At the DFT (LDA) level, CrB-type VB (Cmcm) shows a mean atomic volume of 8.7 A^3/atom. Experiment gives VB (Cmcm) a volume of 9.16 Å³/atom (295 K, diffraction).